Computed values

[PBE0] cotunnite-type SrH₂: computed lowest direct bandgap = 5.64 eV
[LDA] Ca₅(BO₃)₃F (No. 8): computed lowest direct bandgap = 4.34 eV
[r2SCAN0] NaBO₂ (No. 167): computed lowest direct bandgap = 7.20 eV
[G0W0@r2SCAN] chalcopyrite CdSiAs₂, at the r2SCAN geometry: computed lowest direct bandgap = 1.49 eV [expt.: band gap 1.55 eV]
[BEEF-vdW] Si: computed lowest direct bandgap = 2.65 eV [expt.: smallest direct gap 3.4 eV (298 K, at Γ)]
[LAK] Ba₂YGaTe₅ (No. 36), r2SCAN+rVV10 optimized structure: computed lowest direct bandgap = 0.89 eV [expt.: band gap 1.08 eV (powder, diffuse reflectance)]
[PBEsol-1/2] ZnTe, r2SCAN+rVV10 optimized structure: computed lowest direct bandgap = 2.38 eV [expt.: band gap 2.2 eV (cubic, 298 K)]
[B3LYP] half-Heusler YPtSb: computed lowest direct bandgap = 0.69 eV [expt.: band gap 0.16 eV (high-temperature resistivity)]